{"formula": "NbV2Ge6", "sg": "C222", "case": "(010) in-plane biaxial strain of -0.75%", "xc": "r2SCAN meta-GGA", "lattice constant a [Å]": 4.835, "b lattice parameter [Å]": 8.410, "cell parameter along the c axis [Å]": 6.582, "crystal density [g/cm^3]": 7.824, "avg. NN distance r_NN [Å]": 2.580, "distance from vanadium to the closest atom in its first coordination shell [Å]": 2.568}
{"formula": "GaAl3BN5", "sg": "Cm", "xc": "HSE06 hybrid DFT", "lattice constant a [Å]": 9.907, "b lattice parameter [Å]": 2.999, "cell parameter along the c axis [Å]": 7.356, "crystal density [g/cm^3]": 4.018, "avg. NN distance r_NN [Å]": 1.768, "interaxial angle β in the conventional cell [degrees]": 118.9}
{"formula": "C10H14O4Pt", "sg": "P-1", "case": "at a pressure of 2 GPa", "xc": "HSE06+D3", "lattice constant a [Å]": 5.426, "b lattice parameter [Å]": 6.829, "cell parameter along the c axis [Å]": 7.679, "crystal density [g/cm^3]": 2.705, "avg. NN distance r_NN [Å]": 1.170, "distance from platinum to the closest atom in its first coordination shell [Å]": 1.975, "observed": "C10H14O4Pt (P-1): a = 5.724, b = 7.075, c = 7.942 Å (single crystal, 200 K, single-crystal X-ray diffraction, on the paper's own axes)"}
{"formula": "Ag6Sn", "sg": "R-3m", "xc": "r2SCAN meta-GGA", "lattice constant a [Å]": 4.675, "cell parameter along the c axis [Å]": 20.25, "crystal density [g/cm^3]": 9.957, "avg. NN distance r_NN [Å]": 2.831}
{"formula": "beta-zinc pyrovanadate", "case": "(001) in-plane biaxial strain of -3%", "xc": "HSE06 hybrid DFT", "lattice constant a [Å]": 6.724, "b lattice parameter [Å]": 8.158, "cell parameter along the c axis [Å]": 5.063, "crystal density [g/cm^3]": 4.284, "avg. NN distance r_NN [Å]": 1.747, "distance from zinc to the closest atom in its first coordination shell [Å]": 1.990}
{"formula": "ordered Al0.5Ga0.5N", "sg": "P3m1", "case": "-2.4% strain applied along the [0001] axis", "xc": "DFT (PBEsol)", "lattice constant a [Å]": 3.162, "cell parameter along the c axis [Å]": 4.973, "crystal density [g/cm^3]": 4.808, "avg. NN distance r_NN [Å]": 1.898, "distance from nitrogen to the closest atom in its first coordination shell [Å]": 1.881, "d_max from N to its first coordination shell [Å]": 1.941}
{"formula": "TiSn3SSe7", "sg": "P3m1", "case": "at a pressure of 2 GPa", "xc": "r2SCAN+D3(BJ)", "lattice constant a [Å]": 3.713, "cell parameter along the c axis [Å]": 23.60, "crystal density [g/cm^3]": 5.828, "avg. NN distance r_NN [Å]": 2.635, "distance from tin to the closest atom in its first coordination shell [Å]": 2.583, "d_max from Sn to its first coordination shell [Å]": 2.675}
{"formula": "Cs2UO2Br4 (dicesium uranyl tetrabromide)", "sg": "C2/m", "xc": "DFT (PBEsol)", "lattice constant a [Å]": 12.25, "b lattice parameter [Å]": 7.966, "cell parameter along the c axis [Å]": 6.074, "crystal density [g/cm^3]": 4.916, "avg. NN distance r_NN [Å]": 2.571, "interaxial angle β in the conventional cell [degrees]": 102.9}
{"formula": "HfZrAl", "sg": "P63/mmc", "xc": "r2SCAN meta-GGA", "lattice constant a [Å]": 4.857, "cell parameter along the c axis [Å]": 5.918, "crystal density [g/cm^3]": 8.151, "avg. NN distance r_NN [Å]": 2.856}
{"formula": "Br (elemental bromine)", "sg": "Cmce", "xc": "HSE06+D3", "lattice constant a [Å]": 7.322, "b lattice parameter [Å]": 4.422, "cell parameter along the c axis [Å]": 8.784, "crystal density [g/cm^3]": 3.732, "avg. NN distance r_NN [Å]": 2.303, "distance from bromine to the closest atom in its first coordination shell [Å]": 2.303, "observed": "a = 6.67, b = 4.48, c = 8.72 Å (123 K, diffraction, on the paper's own axes), density 4.05 g/cm³ (solid)"}
{"formula": "FeSb2O6", "sg": "P-31m", "case": "ordering with P-31m symmetry, 67% of pairs unlike", "xc": "r2SCAN meta-GGA", "lattice constant a [Å]": 5.203, "cell parameter along the c axis [Å]": 4.498, "crystal density [g/cm^3]": 6.227, "avg. NN distance r_NN [Å]": 2.019}
{"formula": "RbCdSbCl6", "sg": "P312", "xc": "HSE06 hybrid DFT", "lattice constant a [Å]": 6.934, "cell parameter along the c axis [Å]": 7.265, "crystal density [g/cm^3]": 2.922, "avg. NN distance r_NN [Å]": 2.731, "distance from chlorine to the closest atom in its first coordination shell [Å]": 2.653, "d_max from Cl to its first coordination shell [Å]": 2.661}